Computed values

Formula & Space group & Case & Theory & Remark & Result & expt. \\
\hline
trigonal Cd3STe2 & P3m1, #156 & - & DFT-PBEsol & - & B_0 46 GPa & - \\
monoclinic GaB4As5 & Cm, #8 & - & PET-OMAD-S (machine-learned potential) & without LO-TO splitting & top zone-centre optical mode 666 cm⁻¹ & - \\
trigonal GaAl2BN4 & P3m1, #156 & - & PBE0@PBE & - & calculated energy gap 5.53 eV & - \\
orthorhombic BC2N & Pmm2, #25 & -1.5% biaxial strain in the (100) plane & SevenNet-0+D3(BJ) (machine-learned potential) & - & average volume per atom 5.7 Å³ per atom & - \\
orthorhombic Bi2WO6 (bismuth tungstate) & Aea2, #41 & +1.6% uniaxial strain along [001] & DFT-PBEsol & doubtful & electron effective mass 1.86 m_0 & - \\
TaMoCN & R3m & - & DFT-PBEsol & - & ρ 11.86 g/cc; nearest-neighbor distance averaged over all atoms 2.125 Å; lattice parameter a 3.102 Å; lattice parameter c 15.27 Å; average distance from the Mo site to its 6 nearest neighbors 2.231 Å & - \\
hexagonal AlB5N6 & P-62m, #189 & - & rev-vdW-DF2 & - & electron effective mass 1.00 m_0 & - \\
monoclinic ordered Sn0.5Si0.5Se2 & C2, #5 & -1.5% biaxial strain in the (010) plane & DFT-PBE & - & calculated energy gap 0.89 eV & - \\
cubic K3ScCl6 & Fm-3m, #225 & - & BLYP & - & calculated minimum direct band gap 3.875 eV & - \\
monoclinic LaCu2InO4 & C2/m, #12 & -1% biaxial strain in the (001) plane & DFT-PBE & - & average volume per atom 16.2 Å³ per atom & - \\
tetragonal Fe4CoPdNi2 & P4/mmm, #123 & - & PW91 & - & net magnetization 1.83 μ_B/atom & - \\
SnSSe & - & freestanding sheet, +2.25% uniaxial strain in its plane, at right angles to a shortest lattice vector, other dimensions held & DFT-PBE & - & electron affinity χ 5.40 eV & - \\
monoclinic ordered Si2.5Ge0.5N4 & Pm, #6 & +1.5% biaxial strain in the (001) plane & DFT-PBE & - & lattice parameter a 7.834 Å; cell length b 2.999 Å; lattice parameter c 7.708 Å; ρ 3.458 g/cc; nearest-neighbor distance averaged over all atoms 1.756 Å; smallest first-neighbour distance of silicon 1.726 Å & - \\
monoclinic AuGaSSe & Cm, #8 & +1% biaxial strain in the (001) plane, other dimensions held & PBE+D4 & - & calculated energy gap 0.00 eV & - \\
orthorhombic BaO2 (barium peroxide) & Pnma, #62 & at 1.5 GPa & LAK & doubtful & hole conductivity effective mass (directional harmonic mean) 2.532 m_0 & - \\
rhombohedral VTaCSi & R3m, #160 & -1.2% biaxial strain in the (0001) plane & DFT-PBE & - & lattice parameter a 3.004 Å; lattice parameter c 19.73 Å; ρ 8.785 g/cc; nearest-neighbor distance averaged over all atoms 2.225 Å; smallest first-neighbour distance of tantalum 2.169 Å; maximum first-shell bond length around tantalum 2.169 Å & - \\
L12 PdCu3 & Pm-3m, #221 & - & DFT (r2SCAN) & - & lattice parameter a 3.673 Å; ρ 9.954 g/cc; nearest-neighbor distance averaged over all atoms 2.597 Å; smallest first-neighbour distance of copper 2.597 Å; maximum first-shell bond length around copper 2.597 Å & a = 3.662 Å (α', ordered Cu3Au type) \\
MgZn2N2 & P-3m1 & - & DFT (LDA) & doubtful: the gap is so narrow that the bands may be inverted & hole conductivity effective mass (directional harmonic mean) 0.118 m_0 & - \\
zinc-blende Si0.5Ge0.5 & - & at 1 GPa & revTPSS & without LO-TO splitting & top zone-centre optical mode 414 cm⁻¹ & Si0.5Ge0.5 (diamond-type random alloy, Fd-3m): highest zone-centre phonon = 490 cm⁻¹ (film, 300 K, Raman scattering) \\
hexagonal ordered W0.5Mo0.5Ni3 & P-6m2, #187 & - & DFT-PBEsol & - & formation enthalpy -0.06 eV per atom & - \\
Ag4SeTe & Pc & at 1 GPa & HSE06@PBE & doubtful: the k-points may have missed a band edge, or a crossing of bands & calculated energy gap 0.24 eV & - \\
orthorhombic Ta2CuAl & Pmmm, #47 & - & DFT-PBEsol & - & formation enthalpy -0.06 eV per atom & - \\
trigonal SnSi5 & P3m1, #156 & - & DFT (LDA) & - & formation enthalpy 0.10 eV per atom & - \\
rhombohedral GaVGe2 & R3m, #160 & - & rev-vdW-DF2 & - & lattice parameter a 2.834 Å; lattice parameter c 29.16 Å; ρ 6.532 g/cc; nearest-neighbor distance averaged over all atoms 2.715 Å & - \\
hexagonal Tl3Br2I & P-6m2, #187 & -0.5% uniaxial strain along [0001] & HSE06@PBE & - & calculated minimum direct band gap 2.151 eV & - \\
trigonal ordered Sn0.25Si1.25Ge0.5C & P3m1, #156 & -1% uniaxial strain along [1-100] & DFT-PBE & - & density of states within about 0.4 eV of the Fermi energy 0.172 states/eV per atom & - \\
rhombohedral BiSb3Te6 & R3m, #160 & -1% biaxial strain in the (0001) plane & PBE+D3(BJ) & - & strain along the (0001) plane normal 1.086 % & - \\
GeSb2Te4 (GST124) & - & freestanding sheet, +1% uniaxial strain in its plane, at right angles to a shortest lattice vector & DFT (LDA) & doubtful & electron affinity χ 4.42 eV & - \\
antifluorite magnesium germanide & - & - & DFT (r2SCAN) & - & average volume per atom 21.5 Å³ per atom & - \\
beta-gallium selenide & - & - & PBE+D3(BJ) & - & softest optical mode frequency at q = 0 (negative if unstable) 19.02 cm⁻¹ & - \\
α-manganese sulfide & - & - & DFT (r2SCAN) & not the ground state & density of states within about 0.2 eV of the Fermi energy 0.131 states/eV per atom; spin polarisation near the Fermi level 28.41 %; VRH shear modulus G 43.50 GPa; Young's modulus (Voigt–Reuss–Hill average) 109.8 GPa; elastic constant C11 131.8 GPa; elastic constant C12 49.36 GPa & C11 = 143 GPa (NaCl structure), C12 = 74 GPa (NaCl structure) \\
CsCrP2Se7 & C2 & at 1.5 GPa & DFT-PBE & - & maximum first-shell bond length around phosphorus 2.318 Å; change in cell volume -10.83 % & - \\